First-principles data

AlSc3O6 (aluminum scandium oxide) in R3 by MACE-MPA-0 (machine-learned potential) → lowest optical phonon frequency at Γ (imaginary shown as negative) 202.7 1/cm
2H-WS2, [1-100] axis strained uniaxially by -3% by B3LYP → calculated E_g 2.1 eV; vs observed: unstrained WS2 (2H, P63/mmc): band gap 1.35 eV
HfRuCuSi2 (hafnium ruthenium copper silicide) in I-4m2, +2.25% biaxial strain parallel to (001) by HSE06 hybrid DFT → volume 15 Å3/atom
MoN (molybdenum nitride) in P63/mmc by r2SCAN-L → volume 10 Å3/atom; vs observed: MoN (P63mc): volume 10.01 Å³/atom (diffraction)
GaAlNP in R3m, +0.5% biaxial strain in the (0001) plane by TM → total energy per atom referenced to zero strain 0.416 meV per atom, mean in-plane stress (negative in compression) 1.090 GPa
SnPtS2Se2 in C2 by DFT (PBEsol) → lattice parameter along the a axis 8.354 Å, lattice constant b 8.077 Å, c lattice constant 4.944 Å, density 6.259 g/cm3, average distance from each atom to its closest neighbor 2.354 Å, ∠(a, c) of the conventional cell 121.5 degrees
Mo4GeC2Sb in P-6m2, on the lattice of Nb4GeC2Sb by HSE03 → density of states N(E) averaged over approximately E_F ± 0.2 eV 0.527 states/eV per atom
As1 Ba2 Hg1 Sb1 in P21/m by BLYP (remark: doubtful: the gap is so narrow that the bands may be inverted) → CBM effective mass 0.08 m_e